Simulation summary

- monoclinic GdNbO4 (space group P2/c): HSE06 computed bandgap 4.90 eV [observed: GdNbO4 (monoclinic fergusonite, C2/c): band gap = 4.93 eV (powder, UV-vis diffuse reflectance)]
- triclinic AgAu5 (space group P-1): HSE06 computed bandgap 0.00 eV
- Au2SnBi (space group P-6m2), (11-20) surface, 8.9 Å film: PBEsol computed bandgap 0.00 eV
- Ti3MnPd4 (space group P4/mmm), (110) surface, 8.7 Å film: HISS computed bandgap 0.00 eV
- trigonal Rh2Pd(0001) surface (space group P-3m1), thickness t = 6.6 Å: HISS+SOC computed bandgap 0.00 eV
- hexagonal HfPdSi(10-10) surface (space group P-62m), thickness t = 13.2 Å: HSE06 computed bandgap 0.00 eV
- orthorhombic Y3Sc2InN6 (space group Cmmm): HSEsol computed bandgap 1.38 eV
- Pt2Au2Cu3 (space group P-1), (100) surface, 8.1 Å film: PBEsol computed bandgap 0.00 eV
- MgBeZn2Te4 (space group Pm): HSE06 computed bandgap 2.68 eV
- triclinic Ba7SrGe4As8 (space group P1): PBEsol computed bandgap 0.50 eV
- orthorhombic Be4Zn3CdS2Te6 (space group Fmm2): PBE0 computed bandgap 2.89 eV
- Sr4Ag (space group Fdd2), (010) surface, 3.8 Å film: HSE06 computed bandgap 0.00 eV